r2SCAN gives Mo3CrN4 in C2/m (at 10 GPa) (remark: doubtful) a maximum spin magnetic moment on a single atom of 2.044 μB. PBE predicts that a freestanding sheet of VTe$_2$ (vanadium ditelluride) (fixed CrTe$_2$ cell) has a maximum spin magnetic moment on a single atom of 1.565 μB. PBEsol gives NaCrTeS$_4$ in P2/m, no. 10 a maximum spin magnetic moment on a single atom of 2.696 μB. PBE+U gives AgCoSi$_2$O$_6$ in C2/c, no. 15 a maximum spin magnetic moment on a single atom of 2.740 μB. PBE gives Cu$_2$NiSe$_3$ in P$\bar{6}$m2, no. 187 (pressurized to 6 GPa) a maximum spin magnetic moment on a single atom of 0.333 μB. PBE predicts that La$_3$Ru$_6$Fe$_2$C$_6$ in Fmmm, no. 69 has a maximum spin magnetic moment on a single atom of 0.000 μB. HSE06 gives MnVO$_4$ in Pmn2$_1$, no. 31 a maximum spin magnetic moment on a single atom of 2.693 μB. r2SCAN gives ScTaFe$_2$ in Fm$\bar{3}$m, no. 225 (fixed TiTaFe$_2$ cell) a maximum spin magnetic moment on a single atom of 0.000 μB, a ν$_H$ of 0.282, a longitudinal sound velocity v$_l$ (polycrystalline) of 6.016 km/s, a transverse wave speed c$_T$ in a polycrystalline solid of 3.313 km/s and a Debye temperature from elastic constants of 458.8 K. LDA+U gives KCoO$_2$ in Cmme, no. 67 (biaxial ε$_∥$ = +2%, (110) plane) a maximum spin magnetic moment on a single atom of 2.874 μB. PBEsol predicts that Fe$_2$PdNi in P3m1, no. 156 (pressurized to 10 GPa) (remark: doubtful: a reported test of magnetic order or of stability may not show what is said of it) has a maximum spin magnetic moment on a single atom of 2.618 μB. PBE+U predicts that Sr3Ru2NiO9 in Cmcm has a maximum spin magnetic moment on a single atom of 1.800 μB. PBEsol predicts that Ag$_2$MnSnS$_4$ in I$\bar{4}$2m, no. 121 has a maximum spin magnetic moment on a single atom of 3.986 μB. PBE+U gives MnFe3Sb8O16 in C222 a maximum spin magnetic moment on a single atom of 4.610 μB. r2SCAN predicts that Sr$_2$Mn$_2$O$_5$ in Pbam, no. 55 (biaxial ε$_∥$ = -1.5%, (010) plane) (remark: not the ground state) has a maximum spin magnetic moment on a single atom of 3.627 μB, a strain energy of 4.950 meV per atom and an average of the two in-plane principal stresses (tension taken as positive) of -3.937 GPa. Experimentally, Sr2Mn2O5 (Pbam) has an ordered moment of 3.44 μB (for Mn, at 20 K, by neutron diffraction, on a powder). r2SCAN predicts that Rb$_2$LiV$_3$F$_{12}$ in R$\bar{3}$m, no. 166 has a maximum spin magnetic moment on a single atom of 1.870 μB. PBE gives O3-sodium chromite in R$\bar{3}$m, no. 166 (remark: not the ground state) a maximum spin magnetic moment on a single atom of 2.426 μB. r2SCAN gives Cd4Co6MoO16 in Fmm2 a maximum spin magnetic moment on a single atom of 2.890 μB. PBE predicts that ilmenite-type MnNiO$_3$ has a maximum spin magnetic moment on a single atom of 2.360 μB. In experiments on it, the ordered moment is 2.2 μB (for Mn, neutron diffraction). r2SCAN predicts that HfNbTi$_2$O$_8$ in Cmmm, no. 65 (remark: doubtful) has a maximum spin magnetic moment on a single atom of 0.279 μB. PBE0 predicts that MgFe$_2$O$_4$ (magnesium ferrite) in I4$_1$/amd, no. 141 has a maximum spin magnetic moment on a single atom of 4.213 μB. Experimentally, MgFe2O4 (spinel, Fd-3m) has an ordered moment of 3.89 μB (for Fe, Fe3+ on tetrahedral A site, 14 mol% Mg on A sites, neutron diffraction). r2SCAN gives Mn$_2$W$_2$O$_7$ in C2/m, no. 12 a maximum spin magnetic moment on a single atom of 4.510 μB. AM05 gives CuCrO$_2$ (cuprous chromite) in C2/m, no. 12 a maximum spin magnetic moment on a single atom of 2.658 μB. When CuCrO2 (R-3m) is measured, the ordered moment is 2.8 μB (single crystal, for Cr, 5 K, neutron diffraction). HSEsol predicts that ScBi$_2$FeO$_6$ in R3, no. 146 (biaxial ε$_∥$ = +2%, (0001) plane) (remark: not the ground state) has a maximum spin magnetic moment on a single atom of 3.982 μB. mBJ gives MnGaTe2I in P2/m a maximum spin magnetic moment on a single atom of 4.223 μB. PBEsol predicts that AgCrSe$_2$ (silver chromium diselenide) in R3m, no. 160 has a maximum spin magnetic moment on a single atom of 2.884 μB. When AgCrSe2 (R3m) is measured, the ordered moment is 2.7 μB (for Cr, neutron diffraction). PBE gives VAl3O6 in R3 (-3% biaxial strain in the (0001) plane, other dimensions held) a maximum spin magnetic moment on a single atom of 1.454 μB and an average of the two in-plane principal stresses (tension taken as positive) of -19.08 GPa. PBE predicts that NiAs-type manganese selenide has a maximum spin magnetic moment on a single atom of 4.036 μB. r2SCAN predicts that K2NiAlF7 in Imma has a maximum spin magnetic moment on a single atom of 1.780 μB. r2SCAN predicts that Na$_2$Cr$_3$BiO$_8$ in R$\bar{3}$m, no. 166 has a maximum spin magnetic moment on a single atom of 2.840 μB. PBE gives a freestanding sheet of NiSnO$_2$Cl$_2$ (uniaxial strain of +0.75% parallel to the shortest primitive vector) a maximum spin magnetic moment on a single atom of 1.549 μB, a strain energy of 0.425 meV per atom and an in-plane uniaxial stress (+ tensile, − compressive) of 0.763 N/m. PBEsol predicts that spinel iron chromite (-2% [110] uniaxial strain) has a maximum spin magnetic moment on a single atom of 3.001 μB, a strain energy of 2.488 meV per atom and a σ$_{uniaxial}$ (tensile > 0) of -3.913 GPa. LDA predicts that BiMnS$_3$ in C2/m, no. 12 ((010) plane strained biaxially by +2.25%, remaining dimensions unchanged) has a maximum spin magnetic moment on a single atom of 2.979 μB.